Calculated properties

Q: What does r2SCAN give for Ag2BiCl6Tl (R3, No. 146) (+3% biaxial strain in the (0001) plane, other dimensions held) (remark: without LO-TO splitting)?
A: The top optical phonon is 248 cm-1.

Q: What does r2SCAN give for InN4ScY2 (Cmmm, No. 65) (-2.4% biaxial strain in the (001) plane) (remark: without LO-TO splitting)?
A: The top optical phonon is 660 cm-1.

Q: What does SevenNet-0 (machine-learned potential) give for SrO2 (Pa-3) (remark: without LO-TO splitting)?
A: The top optical phonon is 853 cm-1.
In experiments on SrO2 (I4/mmm), the highest zone-centre phonon is 865 cm⁻¹ (powder, Raman).

Task: estimate the r2SCAN result for BiIn4PSb2 (Amm2, No. 38) (remark: without LO-TO splitting).
Answer: top optical phonon 273 cm-1

Task: estimate the r2SCAN result for Rb2CaCl4 (I4/mmm) (remark: without LO-TO splitting).
Answer: top optical phonon 303 cm-1

Task: estimate the PBEsol result for SSe2TeZn4 (R3m, No. 160) (remark: without LO-TO splitting).
Answer: top optical phonon 314 cm-1

Task: estimate the rVV10 result for GeS2Se6Sn3 (P3m1, No. 156) (-2.4% uniaxial strain along [1-100]) (remark: without LO-TO splitting).
Answer: top optical phonon 301 cm-1

Q: What does r2SCAN give for BaHg4In4Sr3 (Pm, No. 6) (remark: without LO-TO splitting)?
A: The top optical phonon is 139 cm-1.

Q: What does MACE-MPA-0 (machine-learned potential) give for Pb2SnTe4Zn (R-3m, No. 166) (remark: without LO-TO splitting)?
A: The top optical phonon is 134 cm-1.

Task: estimate the PBEsol+D3(BJ) result for CdLi2Rb2Se4Zn (C222, No. 21) (remark: without LO-TO splitting).
Answer: top optical phonon 416 cm-1

Task: estimate the SOGGA11 result for BaN2Si (I-42d, No. 122) (+1.6% biaxial strain in the (110) plane) (remark: without LO-TO splitting).
Answer: top optical phonon 995 cm-1

Q: What does PBEsol give for barium hexafluoronickelate(IV) (R-3m, No. 166) (+1% uniaxial strain along [1-100]) (remark: without LO-TO splitting)?
A: The top optical phonon is 616 cm-1.